Simulation summary

At the DFT-PBEsol level, CdSe₄V₂ [C2/m] shows an average volume per atom of 19.2 Å^3/atom.
At the DFT-r2SCAN level, NaLiZnS2 [P3m1] shows an average volume per atom of 18.1 Å^3/atom.
At the vdW-DF2 level, Ag₆AsPS₆ [R3] (at 0.5 gigapascals) shows an average volume per atom of 24.4 Å^3/atom.
According to r2SCAN+rVV10, Bi₂S₃Sb₂Te₃ [Pm] has an average volume per atom of 29.8 Å^3/atom.
At the DFT-PBEsol level, HfGeO4 [P-4m2] shows an average volume per atom of 10.4 Å^3/atom. In the lab, HfGeO4 (I41/a) shows a volume of 10.34 Å³/atom (diffraction).
According to r2SCAN+D3(BJ), Ga4N2PAs [Pmm2] has an average volume per atom of 20.1 Å^3/atom.
According to DFT (LDA), GeSi [P6₃mc] has an average volume per atom of 20.9 Å^3/atom.
At the HSE06+D3 level, Mo₂SSe₃ [Pmm2] shows an average volume per atom of 19.5 Å^3/atom.
According to DFT-PBEsol, Co₅Ir₂ [R-3m] ((0001) in-plane biaxial strain of +2.25%) has an average volume per atom of 12.2 Å^3/atom.
According to rev-vdW-DF2, Cl₇IMo₂O₂ [P1] ((100) in-plane biaxial strain of -1.5%) has an average volume per atom of 23.5 Å^3/atom.
At the r2SCAN+rVV10 level, AsS₃Sn [C2/m] shows an average volume per atom of 24.4 Å^3/atom.
According to DFT-r2SCAN, V3Te [I-42m] has an average volume per atom of 15.6 Å^3/atom.